Relaxed structures from a DFT study of interstitial Fe in Ge (Fd-3m)

They can include metastable forms and reference structures, such as a clean host or a free molecule. Learned potentials proposed many of the starting structures, and made any amorphous part.

A periodic cell (FeGe54, charge +4), relaxed in DD-RSH-CAM with forces of up to 0.12 eV/Å left:
55
Lattice="8.5147 -8.5147 0 8.5147 0 8.5147 0 -8.5147 8.5147" pbc="T T T"
Ge 7.788 -6.385 2.138
Ge 4.972 -3.559 2.14
Ge 2.068 -0.768 2.086
Ge 6.379 -7.804 3.531
Ge 3.557 -4.97 3.534
Ge 9.227 -10.644 3.585
Ge 7.787 -9.214 4.978
Ge 4.969 -6.386 4.974
Ge 10.594 -6.395 4.97
Ge 2.146 -3.559 4.979
Ge 7.795 -3.554 4.977
Ge 4.971 -0.745 4.981
Ge 9.236 -13.465 6.393
Ge 6.397 -10.643 6.393
Ge 12.051 -10.649 6.394
Ge 3.555 -7.801 6.367
Ge 9.21 -7.825 6.397
Ge 6.383 -4.972 6.368
Ge 7.815 -12.058 7.82
Ge 4.96 -9.219 7.809
Ge 10.635 -9.229 7.821
Ge 2.149 -6.383 7.805
Ge 7.779 -6.393 7.812
Ge 13.476 -6.386 7.817
Ge 4.97 -3.558 7.805
Ge 10.572 -3.495 7.879
Ge 7.865 -0.751 7.87
Ge 9.233 -16.277 9.216
Ge 6.393 -13.469 9.203
Ge 12.055 -13.467 9.212
Ge 3.576 -10.648 9.216
Ge 9.222 -10.642 9.215
Ge 14.868 -10.639 9.207
Ge 6.39 -7.824 9.221
Ge 12.053 -7.819 9.209
Ge 9.217 -5.015 9.218
Ge 10.638 -12.058 10.646
Ge 4.959 -6.388 10.639
Ge 7.869 -3.479 10.591
Ge 7.812 -9.228 10.651
Ge 13.476 -9.216 10.656
Ge 10.659 -6.389 10.659
Ge 11.998 -16.386 11.994
Ge 9.213 -13.465 12.032
Ge 14.976 -13.425 11.973
Ge 6.401 -10.649 12.034
Ge 12.053 -10.647 12.037
Ge 9.239 -7.826 12.039
Fe 13.478 -14.883 13.524
Ge 13.484 -12.035 13.494
Ge 10.661 -9.223 13.493
Ge 7.851 -6.378 13.482
Ge 14.982 -16.398 14.935
Ge 11.969 -13.404 14.945
Ge 9.223 -10.641 14.863

A periodic cell (FeGe54, charge -2), relaxed in DD-RSH-CAM with forces of up to 0.19 eV/Å left:
55
Lattice="8.5147 -8.5147 0 8.5147 0 8.5147 0 -8.5147 8.5147" pbc="T T T"
Ge 7.791 -6.401 2.076
Ge 4.97 -3.564 2.092
Ge 2.17 -0.628 2.237
Ge 6.398 -7.824 3.545
Ge 3.55 -4.969 3.548
Ge 9.225 -10.636 3.582
Ge 4.98 -6.393 4.947
Ge 7.834 -3.576 4.921
Ge 5.047 -0.731 4.946
Ge 7.799 -9.237 4.997
Ge 10.622 -6.315 4.99
Ge 2.136 -3.553 4.982
Ge 9.207 -13.52 6.366
Ge 6.353 -10.701 6.371
Ge 12.102 -10.633 6.375
Ge 3.553 -7.823 6.376
Ge 9.262 -7.8 6.379
Ge 6.413 -4.972 6.379
Ge 13.46 -6.376 7.626
Ge 7.791 -12.1 7.787
Ge 4.965 -9.264 7.774
Ge 10.682 -9.22 7.792
Ge 2.119 -6.405 7.783
Ge 7.847 -6.387 7.784
Ge 4.995 -3.538 7.787
Ge 7.895 -0.79 7.814
Ge 10.473 -3.357 7.958
Ge 6.335 -13.533 9.178
Ge 12.081 -13.498 9.178
Ge 9.249 -10.674 9.189
Ge 6.438 -7.863 9.16
Ge 12.112 -7.763 9.184
Ge 9.257 -16.35 9.253
Ge 14.935 -10.663 9.251
Ge 3.546 -10.567 9.316
Ge 9.166 -4.956 9.305
Ge 5.022 -6.422 10.5
Ge 10.664 -12.087 10.609
Ge 7.838 -9.262 10.608
Ge 13.49 -9.222 10.596
Ge 10.662 -6.387 10.603
Ge 7.744 -3.571 10.735
Ge 9.229 -13.506 12.034
Ge 6.411 -10.677 12.049
Ge 12.081 -10.658 12.043
Ge 9.246 -7.822 12.039
Ge 12.202 -16.241 12.109
Ge 14.836 -13.591 12.083
Ge 10.671 -9.236 13.428
Ge 13.372 -12.077 13.526
Ge 7.811 -6.458 13.453
Fe 13.178 -14.571 13.563
Ge 9.23 -10.634 14.855
Ge 14.978 -16.4 14.995
Ge 11.833 -13.328 15.166

A periodic cell (FeGe54, charge -2, net moment 2 μB), relaxed in DD-RSH-CAM with forces of up to 0.14 eV/Å left:
55
Lattice="8.5147 -8.5147 0 8.5147 0 8.5147 0 -8.5147 8.5147" pbc="T T T"
Ge 7.791 -6.401 2.071
Ge 4.972 -3.562 2.062
Ge 2.113 -0.694 2.164
Ge 6.393 -7.82 3.528
Ge 3.556 -4.969 3.517
Ge 9.221 -10.642 3.612
Ge 4.976 -6.389 4.931
Ge 7.8 -3.577 4.902
Ge 7.786 -9.224 4.99
Ge 10.603 -6.332 5.006
Ge 2.157 -3.56 4.964
Ge 5.023 -0.729 4.973
Ge 9.242 -13.498 6.386
Ge 6.356 -10.672 6.398
Ge 12.089 -10.653 6.391
Ge 3.559 -7.807 6.38
Ge 9.216 -7.806 6.414
Ge 6.394 -4.971 6.382
Ge 13.517 -6.395 7.641
Ge 7.811 -12.08 7.778
Ge 4.97 -9.22 7.808
Ge 10.67 -9.219 7.786
Ge 2.143 -6.396 7.808
Ge 7.807 -6.378 7.814
Ge 4.981 -3.556 7.803
Ge 7.917 -0.82 7.809
Ge 10.475 -3.344 7.906
Ge 9.238 -16.345 9.23
Ge 6.36 -13.522 9.164
Ge 12.074 -13.487 9.238
Ge 9.236 -10.656 9.198
Ge 14.92 -10.654 9.235
Ge 6.393 -7.814 9.246
Ge 12.122 -7.774 9.163
Ge 3.539 -10.592 9.275
Ge 9.19 -4.946 9.267
Ge 10.648 -12.064 10.622
Ge 7.825 -9.24 10.614
Ge 13.486 -9.225 10.597
Ge 4.962 -6.406 10.633
Ge 10.676 -6.38 10.568
Ge 7.795 -3.522 10.678
Ge 9.218 -13.507 12.027
Ge 6.383 -10.666 12.031
Ge 9.26 -7.806 12.015
Ge 12.043 -16.352 12.132
Ge 14.943 -13.497 12.088
Ge 12.09 -10.664 12.05
Ge 10.679 -9.218 13.423
Fe 13.333 -14.706 13.505
Ge 7.862 -6.432 13.472
Ge 13.377 -12.089 13.565
Ge 9.223 -10.64 14.812
Ge 15.006 -16.407 14.985
Ge 11.841 -13.4 15.165

A periodic cell (FeGe54, charge -4), relaxed in DD-RSH-CAM with forces of up to 0.12 eV/Å left:
55
Lattice="8.5147 -8.5147 0 8.5147 0 8.5147 0 -8.5147 8.5147" pbc="T T T"
Ge 7.798 -6.405 2.091
Ge 4.972 -3.553 2.117
Ge 2.109 -0.726 2.092
Ge 9.237 -10.63 3.595
Ge 6.405 -7.798 3.583
Ge 3.549 -4.975 3.564
Ge 7.959 -9.072 5.037
Ge 4.948 -6.414 4.994
Ge 2.128 -3.56 4.998
Ge 7.776 -3.553 4.981
Ge 4.97 -0.729 4.975
Ge 9.594 -7.419 6.079
Ge 9.216 -13.536 6.413
Ge 6.49 -10.557 6.365
Ge 12.055 -10.631 6.416
Ge 3.496 -7.877 6.392
Ge 6.372 -4.981 6.413
Ge 10.622 -9.074 7.658
Ge 7.938 -6.4 7.665
Ge 7.871 -12.01 7.796
Ge 5.013 -9.22 7.786
Ge 2.046 -6.499 7.828
Ge 13.494 -6.367 7.778
Ge 4.945 -3.56 7.791
Ge 10.624 -3.54 7.781
Ge 7.418 -1.083 8.114
Ge 11.973 -13.541 9.141
Ge 6.505 -7.752 9.137
Ge 9.071 -16.477 9.157
Ge 6.413 -13.46 9.199
Ge 3.553 -10.646 9.202
Ge 9.295 -10.497 9.155
Ge 12.07 -7.774 9.207
Ge 9.241 -4.974 9.224
Ge 14.216 -11.339 10
Ge 10.549 -11.998 10.532
Ge 5.031 -6.471 10.539
Ge 7.815 -9.214 10.611
Ge 10.639 -6.394 10.638
Ge 13.416 -9.155 10.7
Ge 7.879 -3.63 10.732
Fe 12.779 -12.775 11.358
Ge 12.131 -16.394 11.99
Ge 9.154 -13.411 11.997
Ge 6.387 -10.639 12.07
Ge 11.987 -10.551 12.148
Ge 9.213 -7.821 12.098
Ge 14.987 -13.545 12.196
Ge 11.332 -14.209 12.713
Ge 10.505 -9.301 13.541
Ge 13.541 -11.975 13.563
Ge 7.753 -6.517 13.577
Ge 12.072 -13.453 14.92
Ge 9.075 -10.62 15.042
Ge 14.911 -16.456 15.05

A periodic cell (FeGe54, charge -4, net moment 2 μB), relaxed in DD-RSH-CAM with forces of up to 0.12 eV/Å left:
55
Lattice="8.5147 -8.5147 0 8.5147 0 8.5147 0 -8.5147 8.5147" pbc="T T T"
Ge 7.798 -6.396 2.096
Ge 4.966 -3.549 2.11
Ge 2.115 -0.725 2.102
Ge 9.234 -10.639 3.584
Ge 6.401 -7.795 3.579
Ge 3.547 -4.968 3.569
Ge 7.959 -9.074 5.018
Ge 4.963 -6.398 4.992
Ge 2.123 -3.552 4.999
Ge 7.781 -3.542 4.972
Ge 4.973 -0.734 4.974
Ge 9.591 -7.43 6.08
Ge 9.2 -13.524 6.405
Ge 12.057 -10.632 6.415
Ge 6.488 -10.536 6.377
Ge 3.505 -7.833 6.398
Ge 6.396 -4.981 6.409
Ge 10.626 -9.075 7.657
Ge 7.942 -6.412 7.667
Ge 7.829 -12.019 7.792
Ge 5.004 -9.202 7.795
Ge 2.026 -6.498 7.817
Ge 13.49 -6.396 7.78
Ge 4.947 -3.574 7.768
Ge 10.628 -3.54 7.784
Ge 7.432 -1.083 8.114
Ge 11.993 -13.559 9.119
Ge 9.264 -10.503 9.13
Ge 6.51 -7.772 9.141
Ge 9.071 -16.475 9.177
Ge 6.395 -13.478 9.198
Ge 3.546 -10.639 9.202
Ge 12.059 -7.78 9.219
Ge 9.245 -4.98 9.222
Ge 14.26 -11.288 9.95
Ge 10.532 -11.991 10.544
Ge 7.814 -9.216 10.608
Ge 5.033 -6.509 10.564
Ge 10.642 -6.392 10.639
Ge 13.418 -9.136 10.699
Ge 7.892 -3.623 10.706
Fe 12.776 -12.776 11.355
Ge 12.122 -16.411 12.014
Ge 9.137 -13.406 11.999
Ge 6.388 -10.641 12.07
Ge 11.992 -10.526 12.147
Ge 9.214 -7.816 12.099
Ge 15.016 -13.554 12.16
Ge 11.282 -14.257 12.76
Ge 13.549 -11.987 13.588
Ge 10.51 -9.266 13.57
Ge 7.77 -6.522 13.575
Ge 12.083 -13.457 14.941
Ge 14.921 -16.464 15.048
Ge 9.079 -10.625 15.045

A periodic cell (FeGe54, charge -3, net moment 3 μB), relaxed in DD-RSH-CAM with forces of up to 0.16 eV/Å left:
55
Lattice="8.5147 -8.5147 0 8.5147 0 8.5147 0 -8.5147 8.5147" pbc="T T T"
Ge 4.932 -3.593 2.007
Ge 7.8 -6.405 2.072
Ge 2.133 -0.696 2.196
Ge 6.392 -7.829 3.519
Ge 3.542 -4.99 3.504
Ge 9.182 -10.665 3.575
Ge 4.957 -6.41 4.927
Ge 2.119 -3.587 4.945
Ge 7.742 -3.577 4.88
Ge 4.958 -0.727 4.924
Ge 7.794 -9.215 4.992
Ge 10.663 -6.15 5.154
Ge 9.244 -7.774 6.349
Ge 9.233 -13.56 6.373
Ge 12.065 -10.672 6.369
Ge 6.37 -10.617 6.417
Ge 3.544 -7.827 6.383
Ge 6.382 -4.999 6.381
Ge 13.549 -6.514 7.583
Ge 7.776 -12.137 7.745
Ge 4.94 -9.233 7.829
Ge 10.624 -9.245 7.76
Ge 2.128 -6.426 7.819
Ge 7.801 -6.422 7.807
Ge 4.953 -3.585 7.803
Ge 10.596 -3.563 7.751
Ge 7.887 -0.872 7.821
Ge 6.329 -13.588 9.141
Ge 12.103 -7.788 9.099
Ge 9.228 -16.383 9.248
Ge 9.202 -10.708 9.16
Ge 3.446 -10.632 9.24
Ge 6.339 -7.813 9.237
Ge 9.21 -4.966 9.227
Ge 12.067 -13.527 9.257
Ge 14.889 -10.705 9.269
Ge 10.67 -6.419 10.549
Ge 10.604 -12.09 10.63
Ge 7.79 -9.279 10.587
Ge 13.461 -9.19 10.553
Ge 4.936 -6.453 10.691
Ge 7.753 -3.638 10.712
Ge 6.312 -10.69 11.99
Ge 12.007 -10.559 11.964
Ge 9.286 -7.89 11.98
Ge 9.19 -13.543 12.057
Ge 11.937 -16.279 12.205
Ge 14.924 -13.639 12.16
Ge 13.534 -11.839 13.296
Ge 10.643 -9.253 13.448
Ge 7.907 -6.532 13.426
Fe 13.061 -14.214 13.804
Ge 9.21 -10.724 14.829
Ge 15.036 -16.512 14.896
Ge 12.878 -12.583 15.685

A periodic cell (FeGe54, charge -1, net moment 1 μB), relaxed in DD-RSH-CAM with forces of up to 0.16 eV/Å left:
55
Lattice="8.5147 -8.5147 0 8.5147 0 8.5147 0 -8.5147 8.5147" pbc="T T T"
Ge 7.815 -6.385 2.117
Ge 4.967 -3.546 2.089
Ge 2.082 -0.728 2.114
Ge 6.399 -7.81 3.545
Ge 3.551 -4.965 3.527
Ge 9.216 -10.643 3.6
Ge 4.973 -6.386 4.938
Ge 7.812 -3.565 4.921
Ge 7.809 -9.208 4.988
Ge 10.655 -6.351 5
Ge 2.146 -3.554 4.958
Ge 4.997 -0.746 4.958
Ge 9.232 -13.483 6.386
Ge 6.384 -10.655 6.396
Ge 12.071 -10.656 6.395
Ge 3.552 -7.809 6.37
Ge 9.241 -7.8 6.415
Ge 6.397 -4.969 6.374
Ge 7.819 -12.063 7.788
Ge 4.964 -9.223 7.791
Ge 10.66 -9.225 7.797
Ge 2.137 -6.394 7.79
Ge 7.809 -6.383 7.798
Ge 13.485 -6.374 7.798
Ge 4.983 -3.556 7.788
Ge 7.846 -0.749 7.807
Ge 10.532 -3.433 7.864
Ge 9.223 -16.315 9.224
Ge 6.399 -13.481 9.218
Ge 12.069 -13.482 9.218
Ge 9.237 -10.655 9.219
Ge 3.543 -10.621 9.243
Ge 14.898 -10.642 9.228
Ge 6.394 -7.821 9.219
Ge 12.07 -7.807 9.227
Ge 9.197 -4.967 9.251
Ge 10.657 -12.068 10.623
Ge 7.815 -9.235 10.611
Ge 13.487 -9.223 10.636
Ge 4.961 -6.411 10.601
Ge 10.643 -6.385 10.621
Ge 7.817 -3.509 10.643
Ge 14.941 -13.484 12.041
Ge 6.397 -10.663 12.041
Ge 9.223 -7.822 12.045
Ge 12.038 -16.395 12.056
Ge 9.25 -13.488 12.061
Ge 12.073 -10.661 12.059
Ge 10.653 -9.229 13.448
Fe 13.383 -14.848 13.463
Ge 13.443 -12.071 13.521
Ge 7.832 -6.41 13.483
Ge 9.203 -10.633 14.862
Ge 14.917 -16.351 14.964
Ge 11.962 -13.392 15.087

A periodic cell (FeGe54, charge +3, net moment 5 μB), relaxed in DD-RSH-CAM with forces of up to 0.18 eV/Å left:
55
Lattice="8.5147 -8.5147 0 8.5147 0 8.5147 0 -8.5147 8.5147" pbc="T T T"
Ge 7.794 -6.381 2.136
Ge 4.971 -3.559 2.136
Ge 2.056 -0.782 2.077
Ge 6.381 -7.796 3.541
Ge 3.557 -4.972 3.541
Ge 9.219 -10.649 3.593
Ge 7.793 -9.207 4.967
Ge 4.968 -6.385 4.967
Ge 10.604 -6.379 4.967
Ge 2.146 -3.561 4.967
Ge 7.801 -3.551 4.965
Ge 4.973 -0.749 4.966
Ge 9.235 -13.463 6.399
Ge 6.406 -10.633 6.399
Ge 12.047 -10.646 6.396
Ge 3.552 -7.802 6.367
Ge 9.221 -7.82 6.397
Ge 6.384 -4.968 6.366
Ge 7.81 -12.058 7.813
Ge 4.963 -9.216 7.794
Ge 10.639 -9.229 7.812
Ge 2.139 -6.391 7.794
Ge 7.797 -6.382 7.79
Ge 13.484 -6.384 7.828
Ge 4.97 -3.555 7.79
Ge 10.571 -3.486 7.886
Ge 7.869 -0.783 7.887
Ge 9.228 -16.281 9.227
Ge 6.401 -13.466 9.221
Ge 12.046 -13.463 9.203
Ge 14.857 -10.653 9.233
Ge 3.586 -10.64 9.226
Ge 9.224 -10.643 9.219
Ge 6.405 -7.822 9.203
Ge 12.049 -7.818 9.217
Ge 9.216 -5.012 9.232
Ge 10.64 -12.058 10.638
Ge 7.809 -9.228 10.639
Ge 4.966 -6.387 10.589
Ge 7.86 -3.495 10.601
Ge 13.478 -9.208 10.652
Ge 10.66 -6.39 10.653
Ge 12.004 -16.378 11.971
Ge 9.216 -13.462 12.039
Ge 14.945 -13.438 12.003
Ge 6.405 -10.651 12.039
Ge 12.045 -10.634 12.038
Ge 9.234 -7.824 12.039
Fe 13.45 -14.933 13.546
Ge 13.478 -12.016 13.485
Ge 10.649 -9.22 13.482
Ge 7.851 -6.392 13.487
Ge 9.224 -10.644 14.872
Ge 14.999 -16.404 14.966
Ge 11.982 -13.382 14.965

A periodic cell (FeGe54, charge +2, net moment 2 μB), relaxed in DD-RSH-CAM with forces of up to 0.25 eV/Å left:
55
Lattice="8.5147 -8.5147 0 8.5147 0 8.5147 0 -8.5147 8.5147" pbc="T T T"
Ge 7.79 -6.38 2.123
Ge 4.971 -3.563 2.12
Ge 2.107 -0.726 2.137
Ge 6.382 -7.801 3.537
Ge 3.552 -4.971 3.536
Ge 9.221 -10.647 3.569
Ge 7.796 -9.217 4.96
Ge 4.967 -6.386 4.957
Ge 10.599 -6.35 4.975
Ge 2.137 -3.558 4.96
Ge 7.81 -3.544 4.97
Ge 4.998 -0.761 4.967
Ge 9.231 -13.473 6.386
Ge 12.051 -10.65 6.384
Ge 6.396 -10.639 6.385
Ge 3.55 -7.805 6.367
Ge 9.22 -7.816 6.383
Ge 6.385 -4.967 6.365
Ge 7.809 -12.061 7.798
Ge 4.963 -9.222 7.787
Ge 10.642 -9.226 7.798
Ge 2.134 -6.392 7.789
Ge 7.8 -6.383 7.785
Ge 13.477 -6.381 7.773
Ge 4.97 -3.554 7.786
Ge 10.577 -3.483 7.913
Ge 7.859 -0.767 7.91
Ge 9.246 -16.289 9.242
Ge 6.386 -13.482 9.193
Ge 12.051 -13.471 9.199
Ge 14.867 -10.669 9.242
Ge 3.577 -10.617 9.245
Ge 9.226 -10.644 9.209
Ge 6.399 -7.818 9.197
Ge 12.064 -7.805 9.194
Ge 9.199 -5 9.241
Ge 10.642 -12.06 10.626
Ge 7.81 -9.228 10.625
Ge 13.477 -9.21 10.637
Ge 4.967 -6.389 10.588
Ge 10.658 -6.391 10.636
Ge 7.819 -3.535 10.648
Ge 12.059 -16.325 12.045
Ge 9.21 -13.461 12.03
Ge 14.904 -13.486 12.048
Ge 6.408 -10.662 12.026
Ge 12.044 -10.63 12.031
Ge 9.243 -7.828 12.029
Ge 13.453 -12.019 13.486
Ge 10.642 -9.23 13.486
Ge 7.856 -6.42 13.485
Fe 13.477 -14.903 13.656
Ge 15.012 -16.434 14.925
Ge 11.945 -13.359 14.935
Ge 9.221 -10.639 14.899

A periodic cell (FeGe54, charge +2, net moment 4 μB), relaxed in DD-RSH-CAM with forces of up to 0.26 eV/Å left:
55
Lattice="8.5147 -8.5147 0 8.5147 0 8.5147 0 -8.5147 8.5147" pbc="T T T"
Ge 7.797 -6.382 2.127
Ge 4.97 -3.555 2.126
Ge 2.065 -0.771 2.081
Ge 6.383 -7.802 3.546
Ge 3.552 -4.969 3.546
Ge 9.222 -10.646 3.6
Ge 4.967 -6.386 4.947
Ge 7.792 -9.212 4.959
Ge 10.6 -6.385 4.962
Ge 2.141 -3.561 4.959
Ge 7.8 -3.551 4.959
Ge 4.966 -0.752 4.959
Ge 9.232 -13.466 6.407
Ge 6.402 -10.638 6.406
Ge 12.045 -10.649 6.406
Ge 3.553 -7.802 6.375
Ge 9.218 -7.822 6.407
Ge 6.382 -4.971 6.374
Ge 7.812 -12.057 7.802
Ge 4.965 -9.215 7.781
Ge 10.634 -9.234 7.804
Ge 2.14 -6.39 7.781
Ge 7.793 -6.384 7.78
Ge 13.48 -6.388 7.836
Ge 4.968 -3.559 7.779
Ge 10.576 -3.485 7.88
Ge 7.868 -0.775 7.88
Ge 9.234 -16.28 9.234
Ge 6.402 -13.465 9.229
Ge 12.049 -13.468 9.212
Ge 14.859 -10.655 9.234
Ge 3.586 -10.632 9.234
Ge 9.223 -10.646 9.235
Ge 6.4 -7.82 9.212
Ge 12.044 -7.824 9.229
Ge 9.213 -5.009 9.235
Ge 10.643 -12.063 10.628
Ge 7.806 -9.226 10.627
Ge 13.478 -9.217 10.641
Ge 4.967 -6.387 10.58
Ge 10.652 -6.39 10.642
Ge 7.864 -3.491 10.594
Ge 12.014 -16.368 11.986
Ge 9.218 -13.463 12.05
Ge 14.948 -13.436 11.995
Ge 6.404 -10.649 12.049
Ge 12.044 -10.638 12.048
Ge 9.232 -7.825 12.048
Ge 13.482 -12.018 13.472
Ge 10.649 -9.221 13.474
Ge 7.852 -6.388 13.474
Fe 13.473 -14.908 13.58
Ge 9.224 -10.643 14.881
Ge 14.993 -16.406 14.967
Ge 11.978 -13.387 14.968

A periodic cell (FeGe54, charge +4, net moment 4 μB), relaxed in DD-RSH-CAM with forces of up to 0.16 eV/Å left:
55
Lattice="8.5147 -8.5147 0 8.5147 0 8.5147 0 -8.5147 8.5147" pbc="T T T"
Ge 7.793 -6.38 2.143
Ge 4.973 -3.559 2.143
Ge 2.061 -0.776 2.091
Ge 6.382 -7.799 3.535
Ge 3.554 -4.97 3.535
Ge 9.22 -10.648 3.589
Ge 7.792 -9.209 4.978
Ge 4.968 -6.385 4.972
Ge 10.601 -6.38 4.977
Ge 2.145 -3.561 4.978
Ge 7.8 -3.553 4.971
Ge 4.972 -0.752 4.976
Ge 9.233 -13.467 6.39
Ge 6.401 -10.635 6.39
Ge 12.049 -10.648 6.389
Ge 3.551 -7.802 6.362
Ge 9.219 -7.818 6.389
Ge 6.384 -4.968 6.362
Ge 7.809 -12.059 7.816
Ge 4.965 -9.214 7.801
Ge 10.641 -9.227 7.816
Ge 2.14 -6.389 7.801
Ge 7.794 -6.385 7.799
Ge 13.481 -6.387 7.836
Ge 4.969 -3.558 7.799
Ge 10.575 -3.489 7.892
Ge 7.866 -0.778 7.893
Ge 9.23 -16.28 9.22
Ge 6.398 -13.469 9.21
Ge 12.047 -13.466 9.198
Ge 14.859 -10.654 9.226
Ge 3.585 -10.638 9.22
Ge 9.225 -10.643 9.206
Ge 6.402 -7.821 9.198
Ge 12.051 -7.817 9.212
Ge 9.214 -5.011 9.225
Ge 10.64 -12.057 10.641
Ge 7.811 -9.228 10.641
Ge 4.968 -6.385 10.597
Ge 7.86 -3.495 10.612
Ge 13.477 -9.211 10.66
Ge 10.658 -6.391 10.661
Ge 12.006 -16.376 11.964
Ge 9.219 -13.463 12.032
Ge 14.949 -13.434 11.989
Ge 6.404 -10.647 12.032
Ge 12.044 -10.636 12.032
Ge 9.232 -7.824 12.033
Fe 13.456 -14.928 13.546
Ge 13.478 -12.015 13.49
Ge 10.649 -9.219 13.489
Ge 7.853 -6.391 13.492
Ge 9.224 -10.644 14.867
Ge 15.003 -16.408 14.956
Ge 11.977 -13.379 14.955

A periodic cell (FeGe54, charge +3, net moment 3 μB), relaxed in DD-RSH-CAM with forces of up to 0.14 eV/Å left:
55
Lattice="8.5147 -8.5147 0 8.5147 0 8.5147 0 -8.5147 8.5147" pbc="T T T"
Ge 7.796 -6.381 2.138
Ge 4.971 -3.556 2.137
Ge 2.062 -0.775 2.087
Ge 6.384 -7.801 3.541
Ge 3.553 -4.969 3.541
Ge 9.218 -10.65 3.592
Ge 7.793 -9.211 4.968
Ge 4.967 -6.386 4.957
Ge 10.604 -6.381 4.973
Ge 2.143 -3.56 4.968
Ge 7.8 -3.553 4.961
Ge 4.971 -0.748 4.971
Ge 9.233 -13.465 6.399
Ge 6.404 -10.636 6.399
Ge 12.047 -10.646 6.396
Ge 3.553 -7.801 6.367
Ge 9.22 -7.82 6.396
Ge 6.383 -4.969 6.364
Ge 7.813 -12.055 7.81
Ge 4.965 -9.213 7.789
Ge 10.638 -9.229 7.809
Ge 2.142 -6.388 7.789
Ge 7.793 -6.385 7.785
Ge 13.481 -6.387 7.844
Ge 4.968 -3.559 7.785
Ge 10.575 -3.489 7.89
Ge 7.865 -0.779 7.89
Ge 9.233 -16.279 9.225
Ge 6.403 -13.465 9.22
Ge 12.048 -13.465 9.202
Ge 14.856 -10.659 9.231
Ge 3.587 -10.634 9.225
Ge 9.226 -10.642 9.221
Ge 6.402 -7.82 9.202
Ge 12.046 -7.822 9.222
Ge 9.211 -5.013 9.23
Ge 10.643 -12.058 10.632
Ge 7.81 -9.224 10.633
Ge 4.968 -6.385 10.581
Ge 7.854 -3.502 10.608
Ge 13.478 -9.214 10.653
Ge 10.654 -6.39 10.654
Ge 12.013 -16.369 11.965
Ge 9.224 -13.464 12.039
Ge 14.94 -13.443 11.999
Ge 6.404 -10.643 12.039
Ge 12.046 -10.639 12.041
Ge 9.229 -7.822 12.042
Ge 13.48 -12.016 13.485
Ge 10.649 -9.219 13.48
Ge 7.852 -6.389 13.487
Fe 13.451 -14.933 13.567
Ge 9.224 -10.644 14.871
Ge 15.001 -16.403 14.963
Ge 11.983 -13.379 14.962

A periodic cell (FeGe54, net moment 2 μB), relaxed in DD-RSH-CAM with forces of up to 0.14 eV/Å left:
55
Lattice="8.5147 -8.5147 0 8.5147 0 8.5147 0 -8.5147 8.5147" pbc="T T T"
Fe 7.865 -9.239 2.083
Ge 7.795 -6.346 2.116
Ge 4.959 -3.531 2.102
Ge 2.13 -0.708 2.101
Ge 3.561 -4.964 3.537
Ge 9.314 -10.722 3.647
Ge 6.354 -7.772 3.602
Ge 7.813 -9.22 4.946
Ge 7.804 -3.539 4.943
Ge 4.963 -0.694 4.938
Ge 10.644 -6.379 4.952
Ge 4.941 -6.338 4.978
Ge 2.215 -3.613 5.008
Ge 9.209 -13.478 6.387
Ge 6.388 -10.632 6.376
Ge 12.079 -10.615 6.391
Ge 3.558 -7.812 6.382
Ge 9.222 -7.793 6.377
Ge 6.403 -4.956 6.386
Ge 7.806 -0.693 7.723
Ge 7.799 -12.053 7.781
Ge 4.973 -9.218 7.789
Ge 10.642 -9.207 7.785
Ge 7.808 -6.379 7.793
Ge 13.48 -6.37 7.787
Ge 2.181 -6.338 7.752
Ge 4.938 -3.58 7.762
Ge 10.649 -3.538 7.777
Ge 9.245 -16.247 9.151
Ge 6.376 -13.463 9.221
Ge 3.539 -10.634 9.211
Ge 9.224 -10.634 9.209
Ge 14.851 -10.648 9.16
Ge 6.385 -7.795 9.22
Ge 12.058 -7.782 9.217
Ge 9.226 -4.944 9.207
Ge 12.066 -13.471 9.251
Ge 10.637 -12.049 10.631
Ge 7.807 -9.213 10.623
Ge 13.45 -9.207 10.632
Ge 4.972 -6.379 10.638
Ge 10.639 -6.362 10.62
Ge 7.822 -3.535 10.623
Ge 9.229 -7.791 12.05
Ge 12.048 -16.313 12.053
Ge 9.23 -13.471 12.063
Ge 14.906 -13.456 12.051
Ge 6.385 -10.634 12.051
Ge 12.06 -10.644 12.063
Ge 13.488 -12.053 13.466
Ge 10.65 -9.21 13.455
Ge 7.805 -6.369 13.452
Ge 14.891 -16.296 14.876
Ge 12.063 -13.471 14.89
Ge 9.236 -10.641 14.875
